Computed values

Q: What does HSE06 give for rhombohedral Pb3S2I2 (R-3m)?
A: The calculated band gap is 1.55 eV.

Task: estimate the r2SCAN+D4 result for 2H-MoSe2.
Answer: ΔEf -0.73 eV atom⁻¹
Experimentally, it has a formation enthalpy of -0.8091 eV/atom (powder, 298.15 K, fluorine-combustion calorimetry).

Q: What does PBEsol give for monoclinic BiCuO2 (bismuth copper oxide) (P2/c)?
A: The ΔEf is -0.84 eV atom⁻¹.

Q: What does r2SCAN give for orthorhombic Li9B18P (Amm2)?
A: The volume per atom is 9.0 Å3/atom.